DFT results

## C26H26S2 (space group #2)
r²SCAN+rVV10 results
atomic volume: 9.0 A^3/atom
expt.: volume 9.44 Å³/atom (120 K, diffraction)

## Al12Mg16Y (space group #160)
r2SCAN results
atomic volume: 19.9 A^3/atom

## Al4GaIrY (space group #123)
r2SCAN results
atomic volume: 18.0 A^3/atom

## AlCoTi (space group #62)
r2SCAN results
atomic volume: 13.7 A^3/atom